First-principles data

DFT-LDA gives CaZn2As2 [P-3m1, No. 164] (in the CaZn2P2 lattice) (remark: doubtful) an effective mass of electrons of 0.30 m0.
r2SCAN meta-GGA gives rock-salt LaSe [Fm-3m, No. 225] (remark: doubtful) an electrical resistivity at 300 K of 23.5 μΩ·cm. In the lab, it shows a resistivity of 50 μΩ cm (NaCl type).
GGA-PBE gives wurtzite InN ((0001) biaxial strain, ε = +3%) a cell volume per atom of 16.6 A^3/atom. When unstrained InN (P63mc) is measured, the volume is 15.39 Å³/atom (diffraction).
PBE+D3 gives cubic CdTe (2 GPa) an effective mass of electrons of 0.07 m0. Measurements on CdTe (zincblende, F-43m) at ambient pressure find an electron mass of 0.1 m_e.
GGA-PBEsol predicts that Zr2Ag [I4/mmm] has a lowest q = 0 optical phonon frequency ν_opt (minus sign if imaginary) of 119.5 cm-1, a phonon-induced electrical resistivity parallel to the basal plane at room temperature of 29.70 μΩ·cm, a phonon-limited resistivity along the c axis at room temperature of 21.88 μΩ·cm, an e-ph coupling constant of 0.408 and an electron mean free path at room temperature of 6.253 nm.
GGA-PBEsol gives L12 Ag3Au (in the Ag3In lattice) an average nearest-neighbour interatomic distance of 2.927 Å and a mean bond length between the Au site and its 12 nearest neighbours of 2.927 Å.
PET-OMat-S (machine-learned potential) gives LiBaF3 [Pm-3m, No. 221] an average lattice thermal conductivity at room temperature of 2.182 W/mK and a mean κ_lat of the monoisotopic crystal at room temperature of 2.191 W/mK.
GGA-PBEsol predicts that TaVWC2 [R3m, No. 160] has a C33 of 492.9 GPa, a C44 of 163.4 GPa, an intraband plasma frequency ω_p (isotropic average) of 5.594 eV, a Drude plasma frequency for light polarized in the basal plane of 5.092 eV, a bare c-axis plasma frequency ω_p,c of 6.483 eV and a ρ × λ (directional average) of 7.900 10⁻¹⁶ Ω m².